Hf3BC2 in I4/mmm, 8 GPa by rSCAN → calculated energy band gap 0.00 eV
21R-silicon carbide by r2SCAN → calculated energy band gap 2.22 eV; vs experiment: band gap = 2.86 eV (21R, exciton energy gap, at 4.2 or 6 K)
Zn2MgO3 in P-3m1, +4.5% biaxial strain parallel to (0001) by GW (G₀W₀@PBE) → calculated energy band gap 2.91 eV; vs experiment: Zn2MgO3 (alloy, P63mc): band gap = 3.99 eV (film, optical transmission)
VBC in P-6m2 by LDA → calculated energy band gap 0.00 eV
ordered LiAl0.25Ga0.75O2 in P1, +2.4% biaxial strain parallel to (001) by SCAN → calculated energy band gap 4.15 eV
GeC7 in P-43m by PBE+D3(BJ) → calculated energy band gap 2.45 eV
WTiCrN3 in P3m1 by PBEsol (remark: doubtful) → calculated energy band gap 0.00 eV
CrNi3Tl2Se4 in P-4m2 by PBE → calculated energy band gap 0.00 eV
rubidium nickel fluoride (RbNiF3) in Pm-3m by PBEsol+U → calculated energy band gap 5.41 eV
ZrGe3O8 in C222, -0.5% biaxial strain in the (001) plane by PBE → calculated energy band gap 2.32 eV
Al3InSc2N6 in Cm, -3% biaxial strain parallel to (001) by TPSS → calculated energy band gap 1.84 eV
WSeS, sheet, +2.25% uniaxial strain along a shortest lattice vector, other dimensions held by HSE06@PBE → calculated energy band gap 2.01 eV
ZnCa2Cl6 in C2/m by optB88-vdW → calculated energy band gap 4.40 eV
gallium nitride (GaN), 2D sheet by PBEsol → calculated energy band gap 2.34 eV
Sn2Ca3O7 in Cmcm by mBJ → calculated energy band gap 4.02 eV
alpha-Al2O3 in R-3c, at 15 GPa by GW (G₀W₀@PBE) → calculated energy band gap 9.62 eV; vs experiment: Al2O3 (α (sapphire), R-3c) at ambient pressure: band gap = 8.8 eV
RbGeBr2I in P4/mmm by WC → calculated energy band gap 0.44 eV
SnTi6Sb in P-6m2, 7.5 GPa by LDA → calculated energy band gap 0.00 eV
AgNaO in I4/mmm, +2% uniaxial deformation along [001] by PBEsol → calculated energy band gap 1.25 eV
α-boron oxide in P3_121 by HSE06@PBE → calculated energy band gap 8.52 eV; vs experiment: band gap = 9.0 eV (α, hexagonal)
NaLaZr2O6 in Imm2, +1% uniaxial strain along [010] by HSE06@PBE → calculated energy band gap 5.71 eV
ZnHgMgTe3 in C222_1 by PBEsol → calculated energy band gap 0.82 eV
SbB7N8 in P-6m2, lattice fixed to that of AlB7N8 by LDA → calculated energy band gap 0.00 eV
Ni2Ir3Fe in P3m1 by PBE → calculated energy band gap 0.00 eV